First-principles data

Formula & Space group & System & experiment & Functional & Remark & Result \\
\hline
AgCu$_{4}$ & P4/nmm & - & - & DFT (PBEsol) & - & a-axis length 2.697 Å; c 17.09 Å \\
cadmium cyanamide & R$\bar{3}$m & substitutional B on the C site, 1 in every 16 substituted & - & DFT (r2SCAN) & - & a-axis length 3.542 Å; c 14.59 Å; average distance from the dopant site to its 2 nearest neighbors 1.335 Å; change in average atomic volume -0.025 % \\
discandium carbide & P$\bar{3}$m1 & substitutional Mg on the Sc site, 1 in every 18 substituted & - & DFT (r2SCAN) & - & a-axis length 3.321 Å; c 5.645 Å; average distance from the dopant site to its 3 nearest neighbors 2.336 Å; change in average atomic volume -0.380 % \\
LaBiRu2O6 & R3 & Pb substituting for Bi, 1 in 4 & - & DFT (r2SCAN) & - & a-axis length 5.694 Å; c 13.21 Å; average distance from the dopant site to its 6 nearest neighbors 2.579 Å; change in average atomic volume 0.203 % \\
Sb$_{6}$Se$_{2}$Te$_{7}$ & Cm & - & - & r2SCAN+D3(BJ) & - & a-axis length 20.54 Å; lattice constant b 4.223 Å; c 14.10 Å \\
Ti$_{5}$Rh$_{3}$ & P6$_{3}$/mcm & - & - & DFT (r2SCAN) & - & a-axis length 7.560 Å; c 5.061 Å \\
Cu$_{2}$FeGeSe$_{4}$ & Fmm2 & substitutional Al on the Ge site, 1 in every 4 substituted & - & DFT (PBEsol) & - & a-axis length 7.792 Å; lattice constant b 7.824 Å; c 10.99 Å; average distance from the dopant site to its 4 nearest neighbors 2.412 Å; change in average atomic volume -0.111 % \\
Ta$_{2}$Se$_{3}$ & P2$_{1}$/m & - & a = 6.495, b = 3.408, c = 9.206 Å (cell quoted from ICSD 42982, on the paper's own axes), density = 10.04 g/cm³ (Mo2S3 type, X-ray density, X-ray diffraction) & DFT (r2SCAN) & - & a-axis length 6.608 Å; lattice constant b 3.425 Å; c 9.277 Å; density 9.780 g/cc; mean nearest-neighbor separation 2.574 Å; β (conventional cell) 104.4 ° \\
Ru4Co9Cu & P3m1 & Au substituting for Ru (site 4 of 4), 25% Au & - & DFT (PBEsol) & - & a-axis length 2.582 Å; c 28.44 Å; average distance from the dopant site to its 12 nearest neighbors 2.664 Å; change in average atomic volume 2.993 % \\
MoFe$_{4}$Pt & F$\bar{4}$3m & - & - & DFT (r2SCAN) & doubtful & a-axis length 6.743 Å \\
Hf$_{2}$TiMoN$_{2}$ & Amm2 & - & - & DFT (r2SCAN) & - & a-axis length 3.159 Å; lattice constant b 7.484 Å; c 6.962 Å; density 10.67 g/cc; mean nearest-neighbor separation 2.096 Å; closest atom–atom distance 2.034 Å \\
W$_{3}$VS$_{4}$Se$_{4}$ & P3m1 & - & - & r2SCAN+D3(BJ) & - & a-axis length 3.233 Å; c 25.32 Å \\
IrPt$_{3}$ & Pm$\bar{3}$m & - & - & DFT (r2SCAN) & - & a-axis length 3.915 Å \\
CoAg2Al2 & R3m & Pt substituting for Co, 1 in 7 & - & DFT (r2SCAN) & - & a-axis length 2.838 Å; c 32.92 Å; average distance from the dopant site to its 12 nearest neighbors 2.787 Å; change in average atomic volume 1.060 % \\
TaW$_{2}$S$_{4}$Se$_{2}$ & Cm & - & - & r2SCAN+D3(BJ) & - & a-axis length 12.58 Å; lattice constant b 3.270 Å; c 9.793 Å; density 8.017 g/cc; mean nearest-neighbor separation 2.436 Å; β (conventional cell) 120.9 ° \\
CaLaPd$_{5}$P$_{2}$ & P4/mmm & substitutional Y on the La site, 1 in every 4 substituted & - & DFT (r2SCAN) & - & a-axis length 4.207 Å; c 8.730 Å; average distance from the dopant site to its 16 nearest neighbors 3.137 Å; change in average atomic volume -0.912 % \\
MgSc$_{2}$Pt$_{2}$ & P4/mbm & - & - & DFT (r2SCAN) & - & a-axis length 7.467 Å; c 3.426 Å \\
RuIr$_{2}$Co & I4/mmm & - & - & DFT (PBEsol) & - & a-axis length 3.725 Å; c 7.463 Å; density 17.46 g/cc; mean nearest-neighbor separation 2.634 Å; closest atom–atom distance 2.634 Å \\
Cd$_{6}$ZnSTe$_{6}$ & P1 & - & - & DFT (r2SCAN) & - & a-axis length 7.832 Å; lattice constant b 9.039 Å; c 14.29 Å \\
Y$_{3}$BiO$_{3}$ & P$\bar{1}$ & substitutional P on the O site (site 3 of 3), 1 in every 12 substituted & - & DFT (r2SCAN) & - & a-axis length 3.866 Å; lattice constant b 6.916 Å; c 10.87 Å; average distance from the dopant site to its 4 nearest neighbors 2.674 Å; change in average atomic volume 3.987 % \\
FePSe & P2$_{1}$/c & - & - & DFT (r2SCAN) & - & a-axis length 5.710 Å; lattice constant b 5.684 Å; c 5.768 Å \\
Co$_{2}$Al$_{5}$ & P6$_{3}$/mmc & substitutional Ni on the Co site (6-fold site), 1 in every 8 substituted & - & DFT (r2SCAN) & - & a-axis length 7.628 Å; c 7.501 Å; average distance from the dopant site to its 6 nearest neighbors 2.339 Å; change in average atomic volume 0.131 % \\
L10 NiPt & - & substitutional Zn on the Ni site, 1 in every 16 substituted & - & DFT (r2SCAN) & - & a-axis length 2.716 Å; c 3.575 Å; average distance from the dopant site to its 12 nearest neighbors 2.673 Å; change in average atomic volume 0.500 % \\
LiTlSSe & I212121 & - & - & DFT (r2SCAN) & - & a-axis length 5.799 Å; lattice constant b 5.954 Å; c 11.80 Å \\